Crystal & Space group & Case & Theory & Cell volume per atom [Å³/atom] & lab value \\
\hline
BaSr2Nb3O9 & P4/mmm & -0.75% biaxial strain in the (001) plane & PBEsol & 13.0 & - \\
monoclinic Zr2TiPtSi4 & No. 6 & (001)-plane biaxial strain: -3% & PBEsol & 16.0 & - \\
orthorhombic Fe2CoPt2Ni3 & No. 25 & - & EAM (force field) & 11.7 & - \\
hexagonal Ta3Al3C5 & No. 194 & at p = 5 GPa & PET-OMAD-S (machine-learned potential) & 10.8 & - \\
tetragonal LiInO2 & No. 141 & - & CHGNet 0.3.0 (machine-learned potential) & 11.5 & - \\
trigonal GaBAsSb & No. 156 & - & PBE & 21.2 & - \\
B2 AgZn & - & - & revPBE & 16.6 & volume 15.72 Å³/atom (diffraction) \\
tetragonal ordered CdS0.5Se0.5 & No. 123 & - & r2SCAN & 21.6 & - \\
rhombohedral ordered Ga0.6Al0.4As0.8Sb0.2 & No. 160 & (0001)-plane biaxial strain: +1.6% & PBEsol & 24.6 & - \\
monoclinic CoPtNi2Si4 & No. 6 & (001)-plane biaxial strain: +2% & PBEsol & 12.7 & - \\
orthorhombic ZrTa & No. 65 & - & LDA & 18.9 & - \\
trigonal Zn3SSeTe & No. 156 & - & PBEsol & 23.0 & - \\